Mg₃CuO₄ (Pm3̄m, No. 221) / LDA / isotropic Poisson ratio (VRH) 0.222 / polycrystalline P-wave velocity 8.669 km s⁻¹ / isotropic aggregate VS 5.184 km s⁻¹ / θD from the mean sound velocity 819.9 K
SiC (F-43m), on the lattice of GeC / PBEsol+D3 / isotropic Poisson ratio (VRH) 0.050 / polycrystalline P-wave velocity 10.83 km s⁻¹ / isotropic aggregate VS 7.451 km s⁻¹ / θD from the mean sound velocity 1057 K [expt.: unstrained SiC (3C, F-43m): Debye temperature 1200 K; unstrained SiC (cubic, F-43m): longitudinal speed of sound 11.2 km/s; unstrained SiC (phase not stated): transverse speed of sound 7.6 km/s (ceramic, 1.8% porosity); unstrained SiC (β, F-43m): Poisson's ratio 0.21 (ceramic)]
NbMnCoGa (F4̄3m, No. 216) / PBEsol / isotropic Poisson ratio (VRH) 0.297 / polycrystalline P-wave velocity 6.366 km s⁻¹ / isotropic aggregate VS 3.422 km s⁻¹ / θD from the mean sound velocity 488.1 K
rock-salt ScN (Fm-3m) / PBE / isotropic Poisson ratio (VRH) 0.190 / polycrystalline P-wave velocity 9.670 km s⁻¹ / isotropic aggregate VS 5.985 km s⁻¹ / θD from the mean sound velocity 870.9 K [expt.: Debye temperature 721 K]
L12 Ag₃In / rVV10 / isotropic Poisson ratio (VRH) 0.385 / polycrystalline P-wave velocity 3.331 km s⁻¹ / isotropic aggregate VS 1.439 km s⁻¹ / θD from the mean sound velocity 180.2 K
CuWO₃ (Pm3̄m, No. 221) / PBEsol / isotropic Poisson ratio (VRH) 0.419
cubic BAs (F-43m) / LAK / isotropic Poisson ratio (VRH) 0.119 / HV (empirical estimate) 21.05 GPa / polycrystalline P-wave velocity 7.986 km s⁻¹ / isotropic aggregate VS 5.252 km s⁻¹ / θD from the mean sound velocity 709.0 K [expt.: Poisson's ratio 0.22 (cubic), Knoop hardness 1900 kgf/mm² (sphalerite), Debye temperature 800 K (zincblende)]
Nb₄CN₃ (Pm3̄m, No. 221) / r²SCAN / isotropic Poisson ratio (VRH) 0.287 / polycrystalline P-wave velocity 8.116 km s⁻¹ / isotropic aggregate VS 4.439 km s⁻¹ / θD from the mean sound velocity 665.7 K
diamond-cubic Ge (Fd-3m) / r²SCAN (remark: doubtful) / isotropic Poisson ratio (VRH) 0.197 [expt.: Poisson's ratio 0.28]
bcc In / PW91 / isotropic Poisson ratio (VRH) 0.463 [expt.: In (body-centered tetragonal, I4/mmm): Poisson's ratio 0.441 (293 K)]
PbSe (Fm-3m), on the lattice of PbS / r²SCAN / isotropic Poisson ratio (VRH) 0.306 / polycrystalline P-wave velocity 3.826 km s⁻¹ / isotropic aggregate VS 2.024 km s⁻¹ / θD from the mean sound velocity 226.1 K [expt.: unstrained PbSe (Fm-3m): Poisson's ratio 0.29 (300 K, ultrasonic pulse-echo), longitudinal speed of sound 3200 m/s (300 K, ultrasonic pulse-echo), transverse speed of sound 1750 m/s (300 K, ultrasonic pulse-echo), Debye temperature 156 K (0 K)]
zinc-blende MgTe / PBE / isotropic Poisson ratio (VRH) 0.288 / polycrystalline P-wave velocity 3.887 km s⁻¹ / isotropic aggregate VS 2.121 km s⁻¹ / θD from the mean sound velocity 214.9 K
MgS (F-43m) / PBE / isotropic Poisson ratio (VRH) 0.341 / polycrystalline P-wave velocity 6.359 km s⁻¹ / isotropic aggregate VS 3.126 km s⁻¹ / θD from the mean sound velocity 366.9 K
rock-salt ScP (Fm-3m) / PBE / isotropic Poisson ratio (VRH) 0.231 / polycrystalline P-wave velocity 7.382 km s⁻¹ / isotropic aggregate VS 4.366 km s⁻¹ / θD from the mean sound velocity 541.8 K
CsPbI₃ (Pm3̄m, No. 221), cell parameters taken from CsPbBr₃ / PBEsol / isotropic Poisson ratio (VRH) 0.359
vacancy-ordered double perovskite Rb2PtBr6 (Fm-3m), on the lattice of Rb2SeBr6 / PBE / isotropic Poisson ratio (VRH) 0.265 / polycrystalline P-wave velocity 1.777 km s⁻¹ / isotropic aggregate VS 1.004 km s⁻¹ / θD from the mean sound velocity 101.2 K
Lu₂Zr₂O₇ pyrochlore / PBE / isotropic Poisson ratio (VRH) 0.275 / polycrystalline P-wave velocity 6.184 km s⁻¹ / isotropic aggregate VS 3.444 km s⁻¹ / θD from the mean sound velocity 485.2 K
Ti3Zn (Pm-3m), on the lattice of Ti3Au / r²SCAN / isotropic Poisson ratio (VRH) 0.281 / polycrystalline P-wave velocity 5.671 km s⁻¹ / isotropic aggregate VS 3.130 km s⁻¹ / θD from the mean sound velocity 406.6 K
cubic SrCl₂ / PW91 / isotropic Poisson ratio (VRH) 0.330 / polycrystalline P-wave velocity 4.271 km s⁻¹ / isotropic aggregate VS 2.150 km s⁻¹ / θD from the mean sound velocity 233.3 K [expt.: Poisson's ratio 0.327 (fluorite, single crystal, 298 K, isotropic Hill average from single-crystal elastic constants, Brillouin scattering), longitudinal speed of sound 4.284 km/s (fluorite, single crystal, 298 K, isotropic Hill average from single-crystal elastic constants, Brillouin scattering), transverse speed of sound 2.168 km/s (fluorite, single crystal, 300 K, isotropic Hill average from single-crystal elastic constants, ultrasonic pulse), Debye temperature 236.7 K (fluorite, single crystal, 298 K, from elastic constants, isotropic Hill average from single-crystal elastic constants, Brillouin scattering)]
TlCl (Pm3̄m, No. 221) / PBEsol / isotropic Poisson ratio (VRH) 0.328 / polycrystalline P-wave velocity 2.491 km s⁻¹ / isotropic aggregate VS 1.262 km s⁻¹ / θD from the mean sound velocity 140.8 K [expt.: Poisson's ratio 0.33, longitudinal speed of sound 2.26 km/s (298 K), transverse speed of sound 1.159 km/s (CsCl type, 298 K, Hill average from single-crystal constants, ultrasonic pulse), Debye temperature 126 K (cubic, single crystal)]
Cu3Au-type Pt₃Zn, cell parameters taken from Pt₃Ag / PBEsol / isotropic Poisson ratio (VRH) 0.346 / polycrystalline P-wave velocity 3.951 km s⁻¹ / isotropic aggregate VS 1.917 km s⁻¹ / θD from the mean sound velocity 258.6 K
zinc-blende ZnS (F4̄3m, No. 216) / LDA / isotropic Poisson ratio (VRH) 0.312 / polycrystalline P-wave velocity 5.580 km s⁻¹ / isotropic aggregate VS 2.920 km s⁻¹ / θD from the mean sound velocity 366.5 K [expt.: Poisson's ratio 0.31 (cubic, polycrystal, 293 K), longitudinal speed of sound 5.31 km/s (sphalerite), transverse speed of sound 2.56 km/s (sphalerite), Debye temperature 339 K (calorimetric, low-temperature heat capacity)]
zinc-blende SiGe (F-43m) / PBE / isotropic Poisson ratio (VRH) 0.195 / HV (empirical estimate) 8.482 GPa / polycrystalline P-wave velocity 6.263 km s⁻¹ / isotropic aggregate VS 3.854 km s⁻¹ / θD from the mean sound velocity 451.1 K
cubic SrTiO₃ / r²SCAN / isotropic Poisson ratio (VRH) 0.226 / polycrystalline P-wave velocity 8.257 km s⁻¹ / isotropic aggregate VS 4.916 km s⁻¹ / θD from the mean sound velocity 707.8 K [expt.: Poisson's ratio 0.23, longitudinal speed of sound 8.029 km/s (perovskite, 298 K, Hill average of single-crystal elastic constants, ultrasonic pulse), transverse speed of sound 4.77 km/s (perovskite, isotropic aggregate value), Debye temperature 515 K (from heat capacity below 9 K, on a single crystal)]